When CrPd3Rh5 (Imm2) is calculated with SevenNet-l3i5 (machine-learned potential), the average volume per atom is 14.5 Å3/atom. We ran PET-OMat-S+D3(BJ) (machine-learned potential) on monoclinic AsOF (#9) and found that its average volume per atom is 16.8 Å3/atom. When RbInHf2O6 (P4/mmm) is calculated with PBEsol, the average volume per atom is 14.8 Å3/atom. When triclinic CaLa₃Pt₂Si₂ (#1) is calculated with r²SCAN, the average volume per atom is 25.5 Å3/atom. When Ag3Cd (Pm-3m) is calculated with PBEsol, the average volume per atom is 17.4 Å3/atom. When NiAu7 (I4/mmm) is calculated with HSE06, the average volume per atom is 16.8 Å3/atom. We ran r2SCAN+D3(BJ)-ATM on C7H3ClN2O2 (P-1) (at 1.5 GPa) and found that its average volume per atom is 11.1 Å3/atom. Experimentally, C7H3ClN2O2 (P-1) at ambient pressure has a volume of 12.91 Å³/atom (294 K, diffraction). When tetragonal Pt₄NiAg (#123) (spins antiparallel between neighbouring (001) planes) is calculated with PBEsol, the average volume per atom is 14.5 Å3/atom. We ran vdW-DF-cx on tetragonal SnSc₂Te₄ (#119) and found that its average volume per atom is 30.7 Å3/atom. We ran PET-MAD-S 1.6 (machine-learned potential) on rutile TaO2 (P42/mnm) and found that its average volume per atom is 11.7 Å3/atom. In the lab, TaO2 (I41/a) shows a volume of 11.31 Å³/atom (diffraction). When LuBiO3 (R3c) is calculated with PBEsol+D3(BJ), the average volume per atom is 14.6 Å3/atom. When SiSn (P63mc) is calculated with GFN1-xTB (tight binding), the average volume per atom is 27.5 Å3/atom. We ran PET-OMat-S (machine-learned potential) on HgAsP (P3m1) (remark: doubtful: it relaxed to a cell whose proportions differ from the given one's by over 8%) and found that its average volume per atom is 27.7 Å3/atom. We ran PET-OMat-S (machine-learned potential) on monoclinic Ag₂CdSiSe₂Te₂ (#6) and found that its average volume per atom is 29.3 Å3/atom. We ran PBEsol on BaScCuSe3 (Cmcm) (-1.5% uniaxial strain along [100]) and found that its average volume per atom is 23.1 Å3/atom. We ran r2SCAN+SOC on TiPdGe (P-62m) and found that its average volume per atom is 15.5 Å3/atom. In the lab, TiPdGe (P-62m) shows a volume of 15.52 Å³/atom (293 K, diffraction). When Nb4Mn3Fe (Pmmm) (+1.6% biaxial strain in the (010) plane) is calculated with PBEsol, the average volume per atom is 14.0 Å3/atom. When Zn3Hg4STe6 (R3m) is calculated with PBEsol, the average volume per atom is 30.4 Å3/atom. We ran Buckingham (force field) on anatase TiO₂ (#141) (-2% (001) biaxial strain) and found that its average volume per atom is 11.1 Å3/atom. Experiment gives unstrained TiO2 (I41/amd) a volume of 11.37 Å³/atom (298 K, diffraction). We ran MACE-MPA-0 (machine-learned potential) on triclinic ordered CuAl₀.₅Ga₀.₅S₀.₅Se₁.₅ (#1) and found that its average volume per atom is 21.6 Å3/atom. When BaSrCa4P2As2 (I4mm) is calculated with HSE06, the average volume per atom is 35.4 Å3/atom. When trigonal Sr₂MgS₃ (#164) is calculated with MS2, the average volume per atom is 23.9 Å3/atom. We ran LDA on scheelite-type CaMoO4 (I41/a) (-1% biaxial strain in the (001) plane) and found that its average volume per atom is 12.1 Å3/atom. Experimentally, unstrained CaMoO4 (I41/a) has a volume of 12.99 Å³/atom (298 K, diffraction). We ran PET-OMAD-S (machine-learned potential) on orthorhombic BaNa₂GeSSe₃ (#35) and found that its average volume per atom is 25.7 Å3/atom.